Calculated properties

Within DFT-r2SCAN, the (010) surface of In2TiF6 (C2/m) (7.5 Å film) is found to have a specific surface energy of 0.13 J/m^2. Within DFT-HSE06, the (010) surface of Rb2Se5 (C2/m) (8.5 Å film) is found to have a specific surface energy of 0.18 J/m^2. Neutral Cu_i in CuZnP2O7 (C2, No. 5) (33 atoms/cell) was studied in DFT-PBEsol, where its total spin magnetic moment of the cell equals 2 Bohr magnetons and its largest on-site spin moment equals 0.464 Bohr magnetons. Within r2SCAN+SOC, Y3NpH8 (Pm-3m, No. 221) (remark: not the ground state; doubtful: it includes the strain energy of another functional's geometry) is found to have a mixing energy relative to NpH2 and YH2 in the Fm-3m structure of -2.086 meV atom⁻¹. Within rVV10, a 2D slab of AsS2 (C2, No. 5) (2-layer stack) is found to have a theoretical Eg (direct) of 1.898 eV. Neutral Vac_Zn (site 2 of 4) in YSc3Zn8 (P3m1, No. 156) (36-atom supercell, referenced to the pure elements) was studied in r2SCAN+rVV10, where its formation enthalpy equals 1.95 eV. Neutral Sc_Co in ScCoIn5 (P4/mmm, No. 123) (28-atom supercell, referenced to the pure elements) was studied in DFT-r2SCAN, where its formation enthalpy equals 0.84 eV. Nb_Cu in chalcopyrite copper gallium disulfide (I-42d, No. 122) (substituted fraction x = 1/10) was studied in DFT-r2SCAN, where its lattice parameter a equals 5.347 Å, its c-axis length equals 10.59 Å, its ⟨dNN⟩ (dopant site, 4-fold coordination) equals 2.376 Å and its relative change in volume per atom equals 1.835 %. VCo4Ga3 (I4/mmm, No. 139) was studied in MACE-MPA-0 (machine-learned potential), where its cell volume per atom equals 12.0 Å^3/atom. Within DFT-PBEsol, the (110) surface of VCrMnSi (F-43m) (4.0 Å film) (remark: doubtful) is found to have a total magnetic moment per atom of 0.64 μB/atom. Within DFT-PBEsol, a film, in (110) orientation, of Y8RuCu2 (thickness ≈ 10 Å, indices referred to the ordered cell, Lu substituted for the outermost Y) is found to have an electronic DOS in a window of about ±0.2 eV centered on the Fermi energy of 1.172 states/eV per atom, a spin polarization near the Fermi level of -0.56 % and a largest on-site spin moment of 0.054 Bohr magnetons. A neutral As-on-Ga antisite (site 6 of 6) in Ga6PAs4Sb (Cm) (36-atom cell) was studied in DFT-HSE06, where its theoretical widest band gap in the vicinity of the Fermi level equals 0.820 eV and its theoretical E_gap (HOMO-LUMO) equals 0.820 eV. Within DFT-PBEsol, the (10-10) surface of Y2SiSe (R-3m, No. 166) (4.7-Å-thick slab) is found to have an electronic DOS in a window of about ±0.2 eV centered on the Fermi energy of 0.770 states/eV per atom. Within DFT-PBEsol, C_O in Y2BiO2 (I4/mmm, No. 139) (substituted fraction x = 1/10) is found to have a lattice parameter a of 3.849 Å, a c-axis length of 13.67 Å, a ⟨dNN⟩ (dopant site, 4-fold coordination) of 2.203 Å and a relative change in volume per atom of 3.155 %. Y4P4Te3Se (Cm) was studied in DFT-PBEsol, where its electronic DOS in a window of about ±0.4 eV centered on the Fermi energy equals 0.260 states/eV per atom and its mixing energy relative to YPSe and YPTe in the P21/m structure equals 21.05 meV atom⁻¹. Neutral Vac_Au in Ag2AuSn (P4/mmm, No. 123) (32-atom supercell, referenced to the pure elements) was studied in DFT-PBEsol, where its formation enthalpy equals 0.63 eV. In the lab, HfMo2O8 (C2/c) shows a = 11.414, b = 7.91, c = 7.439 Å (powder X-ray diffraction, on the paper's own axes). Within DFT-HSE06, beta-hafnium molybdate is found to have a lattice parameter a of 11.34 Å, a lattice parameter b of 7.958 Å, a c-axis length of 7.431 Å, a D_calc of 5.841 g/cm^3, a nearest-neighbor distance averaged over all atoms of 1.816 Å and a β angle of the conventional unit cell of 122.3 deg. The (010) surface of Ba3Sc2Bi4 (C2/m, No. 12) (7.4-Å-thick slab) was studied in DFT-r2SCAN, where its theoretical band gap equals 0.29 eV. Within SCAN+rVV10, the (10-10) surface of ScPd6Sn2 (P-62m, No. 189) (19.4-Å-thick slab) is found to have a WF of 4.77 eV. The (11-20) surface of In2Al2NP3 (P3m1) (9.6 Å film) was studied in r2SCAN+D4 (remark: doubtful: it includes the strain energy of another functional's geometry), where its specific surface energy equals 0.82 J/m^2. Within DFT-r2SCAN, Bi_Ba in K2NiF4-type Ba2ZrO4 (substituted fraction x = 1/10) is found to have a ΔE_sub of 5.54 eV. Within r2SCAN+rVV10, the (100) surface of Zr3CoBi (P2_1/m, No. 11) (13.5-Å-thick slab) is found to have a WF of 3.76 eV. Ga_W (next to 6 Se) in TaWSSe3 (P3m1, No. 156) (substituted fraction x = 1/6) was studied in PET-MAD-S 1.6 (machine-learned potential) (remark: doubtful: it includes the strain energy of another functional's geometry), where its ΔE_sub equals 2.79 eV. Gd_Rh in metallic rhodium (Fm-3m, No. 225) (substituted fraction x = 1/27) was studied in DFT-PBEsol, where its electronic DOS in a window of about ±0.4 eV centered on the Fermi energy equals 1.377 states/eV per atom, its spin polarization near the Fermi level equals 0.42 %, its total spin magnetic moment of the cell equals 6.715 Bohr magnetons and its largest on-site spin moment equals 6.830 Bohr magnetons. Within DFT-PBEsol, Ge_Ni in ilmenite-type nickel titanium oxide (substituted fraction x = 1/8) (remark: not the ground state) is found to have a theoretical widest band gap in the vicinity of the Fermi level of 0.628 eV and a theoretical E_gap (HOMO-LUMO) of 0.000 eV. Within optB88-vdW, the (100) surface of Hf4Se (I-42d, No. 122) (16.5-Å-thick slab) is found to have a theoretical band gap of 0.00 eV. Within DFT-r2SCAN, HfRuPtSi2 (I-4m2, No. 119) is found to have a lattice parameter a of 3.945 Å, a c-axis length of 9.878 Å, a D_calc of 11.46 g/cm^3, a nearest-neighbor distance averaged over all atoms of 2.464 Å and a shortest nearest-neighbor distance of 2.273 Å. A neutral Zn-on-V antisite in VRu2Zn (Fm-3m) (32-atom cell, from the pure elements) was studied in DFT-PBEsol, where its formation enthalpy equals 1.27 eV. Within DFT-PBEsol, MoGaO3 (C2/c, No. 15) (remark: not the ground state) is found to have a formation energy per atom of -1.47 eV atom⁻¹. The (100) surface of Cu2AlBS4 (I-4, No. 82) (12.7-Å-thick slab) was studied in DFT-HSE06 (remark: doubtful: the cells may differ in a second way, such as a distortion that only some of them made, so their differences needn't come from the stated change), where its theoretical Eg (direct) equals 2.109 eV. Within DFT-HSE06, Ag_In in A15 Nb3In (substituted fraction x = 1/8) is found to have an electronic DOS in a window of about ±0.4 eV centered on the Fermi energy of 0.974 states/eV per atom. Within PBEsol+DMFT, Ti2TaSi6 (C222, No. 21) is found to have a highest long-lived on-site d-electron moment in the paramagnetic (PM) phase of 0.000 Bohr magnetons, a maximum equal-time d-shell moment of 1.631 Bohr magnetons and a m*/m_band of 1.068.